Computed values

## trigonal LaSr2Te3 (P-3m1), (10-10) facet, 11.9-Å-thick slab
r2SCAN meta-GGA results
⟨dNN⟩: 3.211 Å
slab thickness between the outermost nuclei: 10.71 Å
shortest interatomic distance d_min: 3.087 Å

## Pt2CuAl (Pmmm)
HSE06 hybrid DFT results
volume per atom: 13.8 A^3/atom

## WAl5 (C2/c), Ta substituting for W, 1 in 6
r2SCAN meta-GGA results
a-axis length: 8.506 Å
length of lattice vector b: 4.911 Å
c: 9.205 Å
average distance from the impurity site to the 12 nearest atoms: 2.793 Å
change in cell volume per atom: 0.763 %

## monoclinic Ti3Zr2Si4 (P21/c), (010) facet, 13.5-Å-thick slab
r2SCAN meta-GGA results
average DOS within approximately ±0.2 eV of the Fermi level: 0.685 states/eV per atom

## rhombohedral Mn7Nb6 (R-3m)
r2SCAN meta-GGA results
formation enthalpy: 0.11 eV per atom

## rhombohedral RuLaCa2O6 (R-3)
WC results
calculated widest DOS gap near the Fermi level EF: 0.337 eV
calculated E_gap (HOMO-LUMO): 0.337 eV

## cubic Ni2LiSi (Fm-3m), (110) facet, 5.8-Å-thick slab
r²SCAN+rVV10 results
work function φ: 4.05 eV

## rhombohedral PdMgSrBa (R3m), (11-20) facet, 9.1-Å-thick slab
DFT (PBEsol) results
average DOS within approximately ±0.2 eV of the Fermi level: 0.674 states/eV per atom

## trigonal Sc5Sb3S (P-31m), nitrogen on the sulfur site (NS), 1-in-6 replacement
r2SCAN meta-GGA results
substitutional energy: 0.64 eV

## monoclinic ordered GaP0.6As0.4 (Cm)
r2SCAN meta-GGA results
calculated band-gap energy: 1.65 eV
expt.: GaP0.6As0.4 (alloy, F-43m): band gap 2.1 eV (300 K)

## BaGa (R-3m), neutral Ba interstitial, 28-atom cell, Ba-rich
r²SCAN+rVV10 results
defect formation enthalpy ΔHf: 1.42 eV

## monoclinic Sn5Pd2La4 (C2/m)
DFT (PBEsol) results
average DOS within approximately ±0.4 eV of the Fermi level: 0.530 states/eV per atom
G_VRH: 34.97 GPa
E_VRH: 90.27 GPa
Poisson's ratio (Voigt–Reuss–Hill average): 0.290
polycrystalline longitudinal sound velocity: 3.905 km/s
polycrystalline transverse sound velocity: 2.122 km/s

## rhombohedral B4P2AsSb (R3m), (11-20) facet, 8.4-Å-thick slab
r²SCAN+D4 results
calculated band-gap energy: 0.45 eV

## cubic AlCuRh2 (Fm-3m), (110) facet, 6.3-Å-thick slab
DFT (PBEsol) results
work function φ: 5.00 eV

## monoclinic Ga3Ni2Ca3 (P21/m), scandium on the calcium site (ScCa) (9-fold site), 1-in-12 replacement
WC results
remark: doubtful: it includes the strain energy of another functional's geometry
substitutional energy: -0.22 eV

## HgTeCl (P-1), sheet, 1 layer
r²SCAN+D3(BJ) results
ionization energy: 5.62 eV

## Fe3Co4Pt (I4/mmm), neutral Co-on-Pt antisite, 32-atom cell
r2SCAN meta-GGA results
mean radial shift ⟨Δr⟩ of the defect's first neighbours (negative if inward): -0.037 Å
max. displacement of host atoms: 0.085 Å

## tetragonal GaPdLa2 (P4/mmm), (110) facet, 7.7-Å-thick slab
TASK results
work function φ: 2.39 eV

## Zn2AlInN2O2 (Pc)
HSE06 hybrid DFT results
E_onset (α = 10 μm⁻¹): 3.459 eV
R at 589 nm: 14.42 %
n(589 nm): 2.225
589 nm extinction coefficient: 0.001
n(193 nm): 2.388
193 nm extinction coefficient: 0.644

## rhombohedral Ni3Pd (R-3m), (10-10) facet, 3.7-Å-thick slab
SOGGA results
remark: doubtful: it includes the strain energy of another functional's geometry
specific surface energy: 2.42 J/m^2

## tetragonal MgGeN2 (I-42d), (110) facet, 8.3-Å-thick slab
revTPSS results
ionization energy: 5.31 eV

## tetragonal Al4Ta2Zr (I4/mmm), neutral zirconium-on-aluminum antisite defect (ZrAl), 28-atom host supercell, chemical potentials taken from the elemental phases
r²SCAN+SOC results
defect formation enthalpy ΔHf: 1.95 eV

## rhombohedral TiSrO3 (R-3), (10-11) facet, 17.8-Å-thick slab
r2SCAN meta-GGA results
conduction band minimum below the vacuum level: 0.69 eV
expt.: TiSrO3 (Pm-3m): electron affinity 3.9 eV

## KYSiSe3S (P21)
HSE06 hybrid DFT results
formation enthalpy: -1.45 eV per atom

## tetragonal Pd7V (I4/mmm), (100) facet, 9.7-Å-thick slab
MEAM (force field) results
specific surface energy: 1.95 J/m^2

## monoclinic Zr2Sc2O7 (C2/m), (010) facet, 13.3-Å-thick slab
HSE06 hybrid DFT results
calculated band-gap energy: 5.46 eV

## monoclinic AuIrTi (C2/m), (100) facet, 17.4-Å-thick slab
GAM results
remark: doubtful: it includes the strain energy of another functional's geometry
specific surface energy: 1.65 J/m^2

## ZnGa2Se4 (P-42m), Bi substituting for Se, 1 in 16
HSE06 hybrid DFT results
calculated widest DOS gap near the Fermi level EF: 0.808 eV
calculated E_gap (HOMO-LUMO): 0.808 eV
net magnetic moment of the simulation cell (spin only): 1 Bohr magnetons
largest on-site spin moment: 0.291 Bohr magnetons
expt.: undoped ZnGa2Se4 (phase not stated): band gap 2.2 eV (298 K, approximate value)

## rhombohedral AlSr (R-3m), (11-20) facet, 8.9-Å-thick slab
DFT (PBEsol) results
work function φ: 3.21 eV

## orthorhombic TaSc4P3N2 (Imm2)
DFT (PBEsol) results
formation enthalpy: -1.36 eV per atom

## cubic Pt4LaGe12 (Im-3), neutral native germanium interstitial (Ge(i)), 34-atom host supercell, chemical potentials taken from the elemental phases
DFT (PBEsol) results
defect formation enthalpy ΔHf: 1.13 eV

## NaTlCl4 (I41/a)
PET-OMAD-S (machine-learned potential) results
incompressibility: 17 GPa